{"formula": "Li3NO4", "sg": "#62", "xc": "PBE", "bulk modulus K [GPa]": 75}
{"formula": "Cs2InScBr6", "sg": "#225", "xc": "PBE", "bulk modulus K [GPa]": 20}
{"formula": "iron", "sg": "#229", "measured": "bulk modulus = 170 GPa (α)", "xc": "PBEsol", "bulk modulus K [GPa]": 218}
{"formula": "HgGaTe2", "sg": "#166", "xc": "PET-OMat-S (machine-learned potential)", "bulk modulus K [GPa]": 45}
{"formula": "anatase TiO2", "sg": "I41/amd", "measured": "bulk modulus = 179 GPa (anatase, isothermal, high-pressure compression)", "xc": "LDA+U", "bulk modulus K [GPa]": 194}
{"formula": "ordered Ga0.75Al0.25N", "sg": "#156", "xc": "PBEsol", "bulk modulus K [GPa]": 192}
{"formula": "Pb3SSe2", "sg": "P-3m1", "xc": "PBE", "bulk modulus K [GPa]": 49}
{"formula": "silver", "measured": "bulk modulus = 103.8 GPa (300 K, adiabatic)", "xc": "PBE", "bulk modulus K [GPa]": 91}